DFT results

According to GGA-PBEsol, IrTe6I3 (space group R-3c) has a calculated largest spacing between adjacent energy levels near the Fermi level of 0.954 eV and a calculated energy gap between occupied and unoccupied states of 0.954 eV. According to GGA-PBEsol, In4Al2PAs5 (space group P3m1) has a calculated largest spacing between adjacent energy levels near the Fermi level of 0.303 eV and a calculated energy gap between occupied and unoccupied states of 0.303 eV. According to HISS, a sheet of P has a calculated largest spacing between adjacent energy levels near the Fermi level of 1.905 eV and a calculated energy gap between occupied and unoccupied states of 1.905 eV. At the PBE0-1/3 level, lead substituting for boron (PbB) in Mg3BN3 (space group P4/mmm) (1 of 8 replaced) shows a calculated largest spacing between adjacent energy levels near the Fermi level of 1.839 eV, a calculated energy gap between occupied and unoccupied states of 0.000 eV, a M_tot per cell of 1 Bohr magnetons and a largest single-site spin moment (m_max) of 0.269 Bohr magnetons. At the DSH level, Cd2ZnSe3 (space group P31m) shows a calculated largest spacing between adjacent energy levels near the Fermi level of 2.259 eV and a calculated energy gap between occupied and unoccupied states of 2.259 eV. When Cd2ZnSe3 (alloy, P63mc) is measured, the band gap is 1.99 eV (295 K, photoluminescence). At the MS1 level, a neutral vacant lead site (VPb) (next to 2 S, 1 Se and 3 Te) in Pb4SSeTe2 (space group P2/m) (supercell size: 32 atoms) shows a calculated largest spacing between adjacent energy levels near the Fermi level of 0.810 eV and a calculated energy gap between occupied and unoccupied states of 0.000 eV. According to SCAN0, rhodium substituting for bismuth (RhBi) (6-fold site) in laitakarite (Bi4Se3) (1 of 16 replaced) (remark: doubtful) has a calculated largest spacing between adjacent energy levels near the Fermi level of 0.726 eV and a calculated energy gap between occupied and unoccupied states of 0.726 eV. At the GGA-PBEsol level, vanadium substituting for molybdenum (site 1 of 2) in MgZnMo2O8 (space group P2) (1 of 4 replaced) shows a calculated largest spacing between adjacent energy levels near the Fermi level of 2.208 eV and a calculated energy gap between occupied and unoccupied states of 0.000 eV.